DFT results

| Crystal | Space group | Case | Method | Mean atomic volume [Å³ per atom] | expt. |
|---|---|---|---|---|---|
| Ca2Ge | Pnma | -1.5% biaxial strain in the (001) plane | PET-MAD-S 1.6+D3(BJ) (machine-learned potential) | 26.5 | unstrained Ca2Ge (P63mc): volume = 31.39 Å³/atom (diffraction) |
| CdSnGe<sub>2</sub>O<sub>7</sub> | C2 | - | MACE-MPA-0+D3(BJ) (machine-learned potential) | 13.1 | - |